First-principles data

orthorhombic NiSi (No. 62), (100) plane strained biaxially by -1.5% by LDA → V/N 11 A^3/atom; vs expt.: unstrained NiSi (Pnma): volume 12.15 Å³/atom (diffraction)
ordered Mg₀.₅Zn₀.₅O (No. 8), (001) plane strained biaxially by +1.5% by PBEsol → calculated minimum direct band gap 1.796 eV; vs expt.: Mg0.5Zn0.5O (alloy, P63mc): band gap 4.5 eV (film)
Zn₆S₂Se₃Te (No. 156), +3% shear deformation between [0001] and [11̄00] by PBEsol (remark: doubtful: the gap is so narrow that the bands may be inverted) → mh* (harmonic average over directions) 0.271 m_e
Mo₂Co (No. 140) by EAM (force field) (remark: without LO-TO splitting) → top zone-centre optical mode 347 1/cm
CrF₂ (No. 14), +2.25% axial strain along [100] at fixed cross-section by r2SCAN → highest spin magnetic moment among all atomic sites 3.769 Bohr magnetons, E(ε) − E(0) 1.267 meV per atom, uniaxial stress (+ tensile, − compressive) 2.062 GPa; vs expt.: unstrained CrF2 (P21/c): ordered moment 3.96 μB (for Cr, 4.2 K)
CdHg₂Te₃ (No. 5), +0.75% uniaxial deformation along [100] by PBEsol → mh* (harmonic average over directions) 0.537 m_e, E(ε) − E(0) 0.184 meV per atom, uniaxial stress (+ tensile, − compressive) 0.251 GPa
ordered TiGe₀.₅Si₁.₅ (No. 21), -1.2% uniaxial deformation along [001] by PBE → DOS within ~0.4 eV of EF 0.363 states/eV per atom, E(ε) − E(0) 2.210 meV per atom, uniaxial stress (+ tensile, − compressive) -3.595 GPa
GeSi7 (P-43m), -2.25% biaxial strain in the (001) plane by Tersoff (force field) → minimum optical phonon frequency ω_min at the Γ point (imaginary modes negative) 195.3 1/cm